| formula | symmetry | observed | theory | remark | result |
|---|---|---|---|---|---|
| Fe5Li4O20Rb10 | Cmc2_1 | - | r2SCAN+U | the magnetic order is undecided | magnetic moment 0.4 μB/atom |
| strontium iodide | Pbca | - | HSEsol | - | theoretical band gap 4.9 eV |
| Ba3CuO5 | I4/mcm | - | DFT-r2SCAN | - | density 5.99 g/cm³; energy above competing phases 103 meV/atom; cohesive energy 4.77 eV/atom; states at Fermi level 0.32 per eV per atom |
| ScMg3 | Fm-3m | - | DFT-r2SCAN | - | formation energy 0.0 eV/atom |
| Hf6Ti7B16 | Imm2 | - | PBEsol, at 300 K with vibrations | - | volume at 300 K with vibrations by PBEsol 10.79 Å³ per atom |
| H4PdRb2 | P4_2/mnm | volume 20.60 Å³/atom (diffraction) | DFT-r2SCAN | - | volume 21 Å³/atom |
| CuF4Na | Cmc2_1 | - | r2SCAN+rVV10 | - | formation energy -2.2 eV/atom |
| AsCl6Cs3 | R-3c | - | DFT-r2SCAN | - | volume 38 Å³/atom |
| antifluorite rubidium oxide | - | - | G0W0@r2SCAN | - | least direct gap by G0W0 from r2SCAN 3.77 eV; excess of the least direct gap over the band gap by G0W0 from r2SCAN 0.68 eV |
| Hg2MoSe2 | P6_3/mmc | - | HSEsol | - | formation energy -0.5 eV/atom |
| perovskite-type BRh3Sc | - | - | DFT-r2SCAN | - | magnetic moment 0.1 μB/atom |
| Zr2Ti4Ag3 | I4/mmm | - | DFT-r2SCAN | - | density 7.01 g/cm³; energy above competing phases 21 meV/atom; cohesive energy 4.35 eV/atom; states at Fermi level 0.57 per eV per atom |